DFT results

* SrIn2SnO6 [R-3], +0.5% biaxial strain in the (0001) plane: HSE06 lattice parameter a 5.557 Å, lattice constant c 17.59 Å, calculated density 5.633 g cm⁻³, mean nearest-neighbour distance 2.148 Å, shortest Sr nearest-neighbour distance 2.566 Å, longest Sr bond length in the first coordination shell 2.566 Å
* SiGeO₄ [P2₁/c, #14], same cell size and shape as TiGeO₄: r2SCAN computed VBM–CBM gap 1.87 eV
* lead telluride [Pm-3m, #221]: LDA power reflection coefficient at 589 nm 63.55 %, index of refraction n for 589 nm light 3.842, optical constant k at λ = 589 nm 4.327, index of refraction n for 193 nm light 0.801, optical constant k at λ = 193 nm 1.917; vs experiment: PbTe (Fm-3m): refractive index = 5.7 (infrared)
* δ-Al₃Ni₂, +1.5% shear, axes [1-100] and [0001]: rSCAN D(E) averaged from about 0.2 eV below to about 0.2 eV above EF 0.241 states/eV per atom
* mercurous iodide [I4/mmm, #139], at 0.5 gigapascals: HSE06+D3 average volume per atom 35.7 Å^3/atom; vs experiment: HgI (I4/mmm) at ambient pressure: volume = 34.92 Å³/atom (150 K, diffraction)
* Cu₂ZnPbS₂Se₂ [Fmm2, #42]: PBEsol (remark: without LO-TO splitting) highest-frequency Γ mode without LO–TO splitting 295 cm⁻¹
* Ta₃NbSn₂Se₁₂ (tantalum niobium tin selenide) [P1, #1]: HSE06 computed VBM–CBM gap 1.10 eV
* wurtzite MnTe [P63mc]: LDA (remark: not the ground state) D(E) averaged from about 0.2 eV below to about 0.2 eV above EF 0.756 states/eV per atom, mean magnitude of the group velocity on the Fermi surface 1.405 10⁵ m/s, spin polarization near EF -70.08 %, maximum atom-resolved spin moment 4.175 μ_B; vs experiment: MnTe (NiAs type, P63/mmc): ordered moment = 5 μB (for Mn)
* C₁₄H₈Se₂ [P2₁/c, #14]: PBEsol+D3(BJ) electron effective mass m* 2.22 m₀
* Cs₄IrS₄ (cesium iridium sulfide) [C2/m, #12], uniaxial [100] strain of +3%, laterally clamped: PBEsol (remark: not the ground state) magnetization M 0.33 μ_B/atom
* Pt₃SeS₃Te₂ [P3m1, #156]: HSE06+D3(BJ) computed VBM–CBM gap 0.00 eV
* hexagonal molybdenum phosphide, +1% equibiaxial strain in (11-20): MS1 D(E) averaged from about 0.2 eV below to about 0.2 eV above EF 0.373 states/eV per atom, mean magnitude of the group velocity on the Fermi surface 6.403 10⁵ m/s, energy difference ΔE with respect to the unstrained lattice 4.081 meV/atom, mean in-plane stress σ∥ (positive = tensile) 4.749 GPa